monoclinic Ga4Al2P3N3 in Pm, monoclinic by DFT-PBEsol (remark: doubtful) → shear modulus (Hill average) 47.33 GPa, Young's modulus (Hill average) 124.8 GPa, Poisson's ratio (Hill average) 0.318, Vickers hardness (empirical estimate) 7.148 GPa, longitudinal speed of sound in a polycrystal 6.455 km/s, transverse speed of sound in a polycrystal 3.334 km/s
PbCaFeTaO6 in F-43m, at 12 GPa by LAK → net magnetic moment 0.24 μB/atom
monoclinic Pd2Ni2GeSi3 in Pm, monoclinic, -1.5% biaxial strain in the (001) plane by MACE-MPA-0 (machine-learned potential) → energy relative to the unstrained cell 4.026 meV/atom, mean in-plane stress, positive in tension -3.203 GPa
tetragonal potassium nickel trifluoride in I4/mcm, tetragonal by vdW-DF-C09 (remark: not the ground state) → net magnetic moment 0.40 μB/atom
Nb2Re2Se7Te in Pm, -3% biaxial strain in the (001) plane by PBE+D3(BJ) → longest distance from Se to its first shell of neighbours 2.585 Å, strain normal to the (001) plane 1.502 %
rhombohedral Mg2BVO6 in R3, rhombohedral, -1.5% uniaxial strain along [11-20] by PET-MAD-S 1.6 (machine-learned potential) → volume 9.4 Å³/atom
tetragonal ordered Hf0.5Zr0.5O2 in P-4m2, tetragonal, +1.2% biaxial strain in the (001) plane by BLYP → volume 12.1 Å³/atom
monoclinic Cd3In2GeO8 in Cm, monoclinic, -1.5% biaxial strain in the (001) plane by SevenNet-0+D3(BJ) (machine-learned potential) → energy relative to the unstrained cell 2.667 meV/atom, mean in-plane stress, positive in tension -2.102 GPa
Sn2CSi in P-4m2 by DFT-r2SCAN → density 5.401 g/cm³, mean distance to the nearest neighbour 2.348 Å, lattice constant a 3.904 Å, lattice constant c 5.597 Å, mean distance from the C site to its 4 nearest neighbours 2.288 Å
trigonal ordered Mg0.5Cd0.5S in P3m1, trigonal by PBE+D4 → volume 23.7 Å³/atom
cubic tungsten(VI) oxide, -2.4% uniaxial strain along [111] by DFT-r2SCAN → lowest optical phonon at the zone centre (negative if imaginary) -278.1 cm⁻¹
Lu4CoSn8 in Pmm2, +1% biaxial strain in the (001) plane, other dimensions held by DFT-PBEsol → density of states within about 0.4 eV of the Fermi level 0.508 states/eV per atom, energy relative to the unstrained cell 2.290 meV/atom, mean in-plane stress, positive in tension 1.679 GPa
tetragonal ordered Mg0.25Zn0.75Te in I-42m, tetragonal by GLLB-SC → computed smallest direct gap 2.445 eV; vs experimental value: Mg0.25Zn0.75Te (alloy, F-43m): band gap 2.4 eV (UV-vis-NIR transmittance)
K6TaNbSe16 in C2 by MACE-MPA-0 (machine-learned potential) → volume 31.6 Å³/atom
Ag3Cu3Sn2 in Pm by PW91 → density of states within about 0.2 eV of the Fermi level 0.287 states/eV per atom
BaHBr in P4/nmm, on the lattice of BaFBr by HSE06@PBE → computed band gap 4.25 eV
CaC2-type barium peroxide by PBE0 → computed smallest direct gap 4.530 eV
orthorhombic CsNaMnO3 in Cmcm, orthorhombic by PBE+U → lattice constant a 6.011 Å, lattice constant b 11.22 Å, lattice constant c 5.634 Å
CuPt-ordered InAs0.5Sb0.5 by DFT-PBE → volume 33.0 Å³/atom
gallium(II) selenide, freestanding sheet, +2.4% biaxial strain in its plane by AM05 (remark: without LO-TO splitting) → highest zone-center phonon frequency 295 cm-1
Pb2NiMoO6 in Fm-3m by DFT-PBE (remark: doubtful: it includes the strain energy of another functional's geometry) → formation energy -1.31 eV/atom
SrPbZr2O6 in Pmm2, on the lattice of SrPbTi2O6 by DFT-PBE → hole mass (harmonic mean over directions) 2.012 m_e
hexagonal tin monophosphide in P-6m2, hexagonal by PET-OMAD-S (machine-learned potential) → energy relative to the I4mm structure 164.4 meV/atom
wurtzite GaP in P63mc, -2.4% uniaxial strain along [0001], other dimensions held by DFT-PBEsol → energy relative to the unstrained cell 7.377 meV/atom, uniaxial stress, positive in tension -4.806 GPa